Calculated properties

[r²SCANh+SOC] cubic antiperovskite Ba3SnO, (001) biaxial strain, ε = -1.5%: V/N = 31.9 Å^3/atom [experimental value: unstrained Ba3SnO (Pm-3m): volume = 32.34 Å³/atom (diffraction)]
[vdW-DF-cx] rhombohedral perovskite KNbO3: modulus of rigidity (Hill average) = 50.38 GPa, VRH-averaged elastic modulus E = 134.6 GPa, elastic constant C11 = 240.8 GPa, elastic constant C12 = 97.99 GPa, elastic constant C13 = 78.06 GPa
[AM05] Li3SbO4 in C2/m: calculated bandgap energy = 2.55 eV
[HISS+SOC] delta′-NbN, uniaxial strain ε = +3% along [11-20]: DOS near E_F (about ±0.2 eV) = 0.123 states/eV per atom
[AK13] ε-FeSi in P213, +3% uniaxial strain along [110], other dimensions held: calculated lowest direct band-gap energy E_dir = 0.286 eV [experimental value: unstrained FeSi (cubic FeSi (B20), P213): smallest direct gap = 0.07 eV (single crystal, 7 K, spectroscopic ellipsometry)]
[PBEsol] rhombohedral Ni2VTaO6 in R3: maximum atom-resolved spin moment = 1.372 μ_B
[r²SCAN] beta-SrGeP2O8: Debye characteristic temperature from elastic data = 561.1 K
[PET-OMat-S (machine-learned potential)] CrAl in Cmcm: V/N = 13.6 Å^3/atom
[r²SCAN] tetragonal TiNbSn2As2 in P4mm: DOS near E_F (about ±0.2 eV) = 0.296 states/eV per atom
[r²SCAN] ScRh4In3 in Pmmm, -1.5% uniaxial strain along [010]: DOS near E_F (about ±0.2 eV) = 0.265 states/eV per atom, energy difference ΔE with respect to the unstrained lattice = 1.959 meV atom⁻¹, uniaxial stress σ (positive in tension) = -2.200 GPa
[PBEsol] tetragonal In4AlP3Sb2 in I-4m2: bulk modulus K = 58 GPa
[r²SCAN+SOC] SrCa5Pt3Li3 in Cm, at 0.5 GPa (remark: doubtful: the average over energy may be far from the value at the Fermi level itself, and can even change the other way): DOS near E_F (about ±0.4 eV) = 0.522 states/eV per atom
[PBEsol] tetragonal BaSrCl4 in P4/mmm, (110) biaxial strain, ε = +1.6%: conduction-band effective mass = 0.50 mₑ
[LAK] Nb3Co2RuSi3 in P3m1 (remark: doubtful: it includes the strain energy of another functional's geometry): E_form = -0.14 eV per atom
[SCAN] trigonal YGaN2 in P3m1: conduction-band effective mass = 0.22 mₑ
[HSE06+BSE] α-BeO, +5.4% [11-20]/[1-100] shear strain: electron–hole binding energy of the lowest direct excitonic state = 0.648 eV, excitation energy of the lowest-lying bright excitonic state = 8.834 eV, refractive index at 589 nm including excitonic effects = 1.792 [experimental value: unstrained BeO (bromellite (wurtzite type), P63mc): refractive index = 1.719 (at 589 nm); unstrained BeO (wurtzite, P63mc): exciton binding energy = 175 meV, or 0.175 eV]
[HSE12s] trigonal MgMoF6 in P-31c, (0001) biaxial strain, ε = -1.6%: calculated bandgap energy = 2.78 eV
[LDA (VWN)] tetragonal LaMn2Si2C in P4/mmm, non-spin-polarized: DOS near E_F (about ±0.4 eV) = 0.730 states/eV per atom
[HSE06] trigonal TaNbSi3C5 in P3m1, uniaxial strain ε = -1% along [1-100]: calculated bandgap energy = 0.00 eV
[PBEsol] Sc3Y2Ga2N7 in R3m, at 12 GPa: V/N = 10.9 Å^3/atom
[LDA] trigonal W2MoSe4Te2 in P3m1, (0001) biaxial strain, ε = +0.75% (remark: doubtful): conduction-band effective mass = 0.52 mₑ
[WC] tetragonal Ti5Co4Al in P4/mmm: calculated bandgap energy = 0.00 eV
[PET-MAD-S 1.6 (machine-learned potential)] tetragonal Ag2CdGeS4 in I-42m: modulus of rigidity (Hill average) = 14.97 GPa, VRH-averaged elastic modulus E = 41.23 GPa, elastic constant C11 = 67.14 GPa, elastic constant C12 = 51.65 GPa, elastic constant C13 = 48.79 GPa, elastic constant C33 = 71.66 GPa
[WC] tetragonal Zr2RuNiBi2 in I-42d: calculated bandgap energy = 0.43 eV